Simulation summary

CHGNet 0.3.0 (machine-learned potential) run on Co4CuAl5 (No. 166), biaxially strained by +3% in the (0001) plane, cell otherwise fixed finished: energy relative to the unstrained cell = 21.53 meV/atom, mean in-plane stress, positive in tension = 9.262 GPa
r2SCAN run on MgFe2B2 (I4/mmm) (remark: not the ground state; doubtful) finished: formation energy = -0.09 eV per atom
HSE06 run on TaMn2Ga (No. 123) (remark: doubtful: it includes the strain energy of another functional's geometry) finished: formation energy = 0.17 eV per atom
r2SCAN0 run on Rb2SiH6 (Fm-3m) finished: volume = 14.6 Å³ per atom
PBEsol run on WAs2 (No. 12) finished: volume = 16.7 Å³ per atom
MACE-MPA-0 (machine-learned potential) run on YSc4Pt5 (No. 123) finished: shear modulus (Hill average) = 38.88 GPa, Young's modulus (Hill average) = 105.8 GPa, elastic constant C11 = 160.2 GPa, elastic constant C12 = 106.7 GPa, elastic constant C13 = 108.5 GPa, elastic constant C33 = 173.8 GPa
r2SCAN+rVV10 run on LiCdBr3 (No. 12) finished: hole mass (harmonic mean over directions) = 1.065 m_e
PET-OMAD-S (machine-learned potential) run on Hf7AlC2N2 (No. 25), under biaxial strain of +1.5% in the (001) plane finished: volume = 15.4 Å³ per atom
PBE0 run on ZrTiO4 (No. 47) finished: calculated smallest direct gap = 4.179 eV; vs lab value: ZrTiO4 (alloy, Pbcn): band gap 3.65 eV (diffuse reflectance at room temperature)
GFN1-xTB (tight binding) run on PbTe (No. 194), +1% uniaxial strain parallel to [0001] finished: volume = 30.1 Å³ per atom; vs lab value: unstrained PbTe (Fm-3m): volume 33.73 Å³/atom (diffraction)
r2SCAN run on YSc2In2N5 (R3m), +2.25% uniaxial strain along [0001], other dimensions held finished: mean distance to the nearest neighbour = 2.321 Å, shortest distance from Sc to its first shell of neighbours = 2.284 Å, longest distance from Sc to its first shell of neighbours = 2.330 Å
optB86b-vdW run on Fe3Co4Sn2 (P-3m1) (remark: doubtful: it includes the strain energy of another functional's geometry) finished: formation energy = 0.01 eV per atom